DFT results

## AuCuSn8 in C222, +1% uniaxial strain along [100]
optB88-vdW results
remark: doubtful
electronic DOS in a window of about ±0.2 eV centered on the Fermi energy: 0.529 states/eV per atom

## VAu$_{4}$ in I4/m, +2.4% (110) biaxial strain, out-of-plane dimension fixed
LDA results
electronic DOS in a window of about ±0.2 eV centered on the Fermi energy: 1.016 states/eV per atom
spin polarization near the Fermi level: 71.65 %
maximum local spin moment: 1.909 Bohr magnetons
strain energy: 21.04 meV atom⁻¹
half-trace of the in-plane stress tensor (compression negative): 7.899 GPa
experiment: unstrained VAu4 (I4/m): ordered moment 1 μB (for V, pulsed-field magnetization)